Simulation summary

Crystal, Space group, Case, observed, Theory, Remark, Result
Mo5Ta3, "I4mm, No. 107", -, -, DFT-PBEsol, -, volume 16 Å³ per atom
AgAl3CuSc, "P63/mmc, No. 194", -, -, PET-OMAD-S (machine-learned potential), -, elastic Debye temperature 449.4 K
Na2O6TeTi(11-20) slab, "R-3, No. 148", film 5.4 angstroms in thickness, -, r2SCAN+D3(BJ)-ATM, -, electron affinity 3.4 eV
CuRh3Zn2(010) slab, "Cmmm, No. 65", film 18.9 angstroms in thickness, -, DFT (r2SCAN), -, surface energy 1.9 J/m²
Ti2WMoTe8, P-6m2, "Cr substituting for W, 1 in 4", -, rVV10, -, lattice constant a 3.696 Å; lattice constant c 27.82 Å; mean distance from the doped site to its 6 nearest neighbours 2.727 Å; change in volume per atom -0.162 %
Hf3N8TiZr3, "R-3m, No. 166", "neutral C_i center, periodic cell with 60 atoms", -, DFT (r2SCAN), -, largest shift of a host atom 1.055 Å
Au6Mg2Pd(010) slab, "C2/m, No. 12", film 5.9 angstroms in thickness, -, vdW-DF3-opt1, -, work function 4.8 eV
Ga2Ge2Y5, "Cm, No. 8", -, -, DFT (r2SCAN), -, density of states within about 0.4 eV of the Fermi level 0.642 states/eV per atom; energy of mixing from Y5Ga4 and Y5Ge4 in the C2/m structure -22.86 meV/atom
Zr2GaN, R3m, "(11-20) surface, 8.1 Å film", -, HISS, -, work function 3.0 eV
C2N5Ti7, "C2/m, No. 12", "P_N center (site 2 of 3), P doping level: 20%", -, DFT (r2SCAN), -, lattice constant a 10.25 Å; lattice constant b 3.067 Å; lattice constant c 9.448 Å; mean distance from the doped site to its 6 nearest neighbours 2.399 Å; change in volume per atom 8.868 %
CoNi9Pd2, "P4/mmm, No. 123", "neutral Pd_Ni center (site 2 of 4), supercell size: 48 atoms, reference: pure elements", -, r2SCAN+rVV10, doubtful: it includes the strain energy of another functional's geometry, defect formation energy 0.1 eV
germanium(II) iodide, "P63mc, No. 186", "Ga_Ge center, 1/8 substitution", -, MGGAC, -, net spin moment of the cell 1.01 μB; largest spin moment on one atom 0.363 μB
CoPd8, "I4/mmm, No. 139", "neutral B_i center, periodic cell with 27 atoms", -, DFT-PBEsol, doubtful, spin polarisation near the Fermi level -36.93 %; net spin moment of the cell 11.3 μB
Sc3Ru2Cu, P4/mmm, "(110) surface, 9.1 Å film", -, vdW-DF-C09, doubtful, density of states within about 0.2 eV of the Fermi level 0.692 states/eV per atom
gadolinium scandium oxide(010) slab, "P21/m, No. 11", film 7.7 angstroms in thickness, -, DFT-PBEsol, -, mean distance to the nearest neighbour 2.045 Å; distance between the film's outermost nuclei 5.967 Å; shortest distance between two atoms 1.965 Å
Co3Fe2, -, "thin (0001)-oriented layer, ~8 Å slab cut parallel to {111} of the cubic parent structure, with Mn occupying the outermost Co sites", -, DFT (r2SCAN), -, net moment 2.7 μB per atom
Ba2InO3F, P4/nmm, "(100) surface, 8.3 Å film", "bulk Ba2InO3F (P4/nmm): band gap = 4.28 eV (powder, diffuse reflectance)", hybrid DFT (HSE06), -, calculated band gap 2.8 eV
Ca5Ga3, "Fmmm, No. 69", "neutral Ca_Ga center (site 2 of 3), 32-atom supercell, Ga-rich conditions", -, r2SCAN+SOC, doubtful: it includes the strain energy of another functional's geometry, defect formation energy 3.0 eV
RhSbS3, -, "Sn substituting for Rh in a sheet, 1 in 8", -, hybrid DFT (HSE06), doubtful, work function 5.1 eV
AlIrMgTi(110) slab, "F-43m, No. 216", film 8.8 angstroms in thickness, -, DFT-PBEsol, -, calculated band gap 0.0 eV
Co4Fe, "P-3m1, No. 164", -, Fe0.2Co0.8 (alloy): saturation moment per atom = 1.95 μB, DFT-PBEsol, -, net moment 1.7 μB per atom
stannite copper cadmium tin selenide, "I-42m, No. 121", "Ge_Sn center, 1/4 substitution", undoped Cu2CdSnSe4 (I-42m): band gap = 0.96 eV, DFT-PBEsol, -, calculated widest gap near the Fermi level 0.281 eV; calculated gap between filled and empty levels 0.000 eV
lutetium sesquitelluride, "R-3, No. 148", "neutral V_Te center, 30-atom supercell, Te-rich conditions", -, PET-OMat-S (machine-learned potential), -, defect formation energy 3.6 eV
Mg3Y2, P4/mmm, "neutral Mg vacancy (site 4 of 4), 40-atom cell, Y-rich", -, DFT (r2SCAN), -, defect formation energy 1.5 eV
V4SiSb2, C2/c, "Ge substituting for Si, 1 in 4", -, DFT (r2SCAN), -, density of states within about 0.4 eV of the Fermi level 0.783 states/eV per atom
L12 MnNi3(311) slab, -, film 6.3 angstroms in thickness, -, PET-OMat-S (machine-learned potential), -, surface energy 2.5 J/m²
AgInMg14, "P4/mmm, No. 123", "neutral V_Mg center (site 4 of 5), periodic cell with 32 atoms", -, DFT-PBEsol, -, density of states within about 0.4 eV of the Fermi level 0.445 states/eV per atom
AgMgRbTe2, "I-4m2, No. 119", -, -, SOGGA, -, shear modulus (Hill average) 11.60 GPa; Young's modulus (Hill average) 29.90 GPa; elastic constant C11 54.17 GPa; elastic constant C12 9.96 GPa; elastic constant C13 12.91 GPa
Al4Ga4Se5Te3, "P3m1, No. 156", "As_Te center (site 1 of 3), 1/9 substitution", -, HISS, "doubtful: the run may have ended in a false, metastable or unconverged electronic or spin state", calculated widest gap near the Fermi level 1.221 eV; calculated gap between filled and empty levels 0.000 eV; net spin moment of the cell 0.278 μB; largest spin moment on one atom 0.046 μB
Co5Pt6Cu, -, "(010) film, about 11 Å thick ({110} on the underlying tetragonal axes), with Ni for the outermost Co", -, DFT-PBEsol, -, density of states within about 0.2 eV of the Fermi level 1.139 states/eV per atom; spin polarisation near the Fermi level -48.53 %; largest spin moment on one atom 2.012 μB
CuPtSb, Cmce, "(001) surface, 12.9 Å film", -, DFT (LDA), -, work function 4.8 eV
La2BiO2, I4/mmm, "Fe substituting for Bi, 20% Fe", -, r2SCAN+rVV10, -, density of states within about 0.4 eV of the Fermi level 0.182 states/eV per atom; spin polarisation near the Fermi level -12.74 %; net spin moment of the cell 2.227 μB; largest spin moment on one atom 3.163 μB